Computed values

We ran vdW-DF-cx on triclinic K$_{2}$Au$_{2}$SnS$_{4}$ in P$\bar{1}$ and found that its average volume per atom is 26.6 Å³/atom. Measurements on K2Au2SnS4 (P-1) find a volume of 26.85 Å³/atom (diffraction). We ran revPBE+D3 on orthorhombic EuF$_{3}$ in Pnma and found that its average volume per atom is 13.2 Å³/atom. As measured, EuF3 (Pnma) has a volume of 12.74 Å³/atom (diffraction). We ran r²SCAN+D3 on Zn2GeO4 in R-3 and found that its average volume per atom is 13.2 Å³/atom. As measured, it has a volume of 13.41 Å³/atom (diffraction). When orthorhombic MoI$_{2}$ in Cmce is calculated with DFT (PBEsol), the average volume per atom is 35.4 Å³/atom. As measured, it has a volume of 34.64 Å³/atom (diffraction). We ran r2SCAN meta-GGA on tetragonal BaMn$_{2}$Sb$_{2}$ in I4/mmm and found that its average volume per atom is 28.2 Å³/atom. We ran r2SCAN meta-GGA on monoclinic Ga$_{4}$SnS$_{7}$ in Pc and found that its average volume per atom is 23.5 Å³/atom. In experiments on it, the volume is 22.91 Å³/atom (293 K, diffraction). We ran DFT (PBEsol) on hexagonal Y$_{5}$Pb$_{3}$ in P6$_{3}$/mcm and found that its average volume per atom is 28.4 Å³/atom. When PtCu3 in Pm-3m is calculated with DFT (PBE), the average volume per atom is 12.9 Å³/atom. We ran DFT (PBEsol) on Zr2SnC MAX phase in P63/mmc and found that its average volume per atom is 17.6 Å³/atom. We ran HSEsol on tetragonal ThOS in P4/nmm and found that its average volume per atom is 17.2 Å³/atom. When it is measured, the volume is 17.62 Å³/atom (100 K, diffraction). When diamond cubic Si is calculated with BEEF-vdW, the average volume per atom is 20.4 Å³/atom. When it is measured, the volume is 20.02 Å³/atom (diffraction). When monoclinic ZrCl$_{4}$ in P2/c is calculated with revPBE+D3, the average volume per atom is 27.1 Å³/atom. Experimentally, ZrCl4 (P2/c) has a volume of 27.82 Å³/atom (diffraction). We ran HSEsol on cubic SrTiO$_{3}$ and found that its average volume per atom is 11.5 Å³/atom. Measurements on it find a volume of 11.85 Å³/atom (diffraction). When YCu2 in Imma is calculated with DFT (PBEsol), the average volume per atom is 17.1 Å³/atom. In experiments on YCu2 (Imma), the volume is 18.07 Å³/atom (diffraction). When orthorhombic RbCuZrS$_{3}$ in Cmcm is calculated with r²SCAN0, the average volume per atom is 22.6 Å³/atom. We ran r2SCAN meta-GGA on tetragonal Ru$_{2}$Ge$_{3}$ in P$\bar{4}$c2 and found that its average volume per atom is 15.3 Å³/atom. In experiments on it, the volume is 14.76 Å³/atom (diffraction). When cubic ThS in Fm$\bar{3}$m is calculated with vdW-DF2, the average volume per atom is 25.5 Å³/atom. As measured, it has a volume of 22.80 Å³/atom (diffraction). We ran PBE+U on MoF5 in C2/m (remark: it relaxed far from the starting structure) and found that its average volume per atom is 19.8 Å³/atom. In the lab, it shows a volume of 14.65 Å³/atom (diffraction). We ran B3LYP on cubic NaBa$_{4}$Sb$_{3}$O$_{12}$ in Im$\bar{3}$m and found that its average volume per atom is 14.7 Å³/atom. In experiments on it, the volume is 14.18 Å³/atom (298 K, diffraction). When orthorhombic NaFeO$_{2}$ in Pna2$_{1}$ is calculated with PBE+D3, the average volume per atom is 13.5 Å³/atom. When it is measured, the volume is 13.60 Å³/atom (diffraction). When Ba3Bi2TeO9 in P-3c1 is calculated with r²SCAN+rVV10, the average volume per atom is 16.3 Å³/atom. In the lab, it shows a volume of 16.41 Å³/atom (diffraction). When orthorhombic Mg$_{10}$Si$_{3}$O$_{14}$(OH)$_{4}$ in Pnn2 is calculated with PBE+D3, the average volume per atom is 8.9 Å³/atom. As measured, it has a volume of 8.94 Å³/atom (diffraction). We ran PBE+D3 on D024 HfPd$_{3}$ in P6$_{3}$/mmc and found that its average volume per atom is 15.6 Å³/atom. As measured, it has a volume of 15.57 Å³/atom (diffraction). We ran AM05 on tetragonal Mn$_{3}$Ta$_{2}$O$_{8}$ in I4$_{1}$/a and found that its average volume per atom is 11.8 Å³/atom. Measurements on it find a volume of 11.81 Å³/atom (100 K, diffraction).